Simulation summary

Task: estimate the rev-vdW-DF2 result for LaLuB6C6 [#160].
Answer: computed bandgap energy 0.00 eV

In experiments on unstrained BP (zinc blende, F-43m), the highest zone-centre phonon is 794 cm⁻¹ (300 K, Raman scattering).
Task: estimate the DFT (LDA) result for BP [P-6m2] (-2% biaxial strain in the (0001) plane) (remark: without LO-TO splitting).
Answer: ω_max(Γ) 1068 cm^-1

In experiments on TiC (Fm-3m) at ambient pressure, the volume is 10.13 Å³/atom (diffraction).
Task: estimate the PET-OMat-S (machine-learned potential) result for B1 TiC (at 3 GPa).
Answer: mean atomic volume 10.1 Å3/atom

Q: What does r2SCAN+rVV10 give for HfNbGe4 [#22] (remark: doubtful: it includes the strain energy of another functional's geometry)?
A: The ΔH_f is -0.41 eV per atom.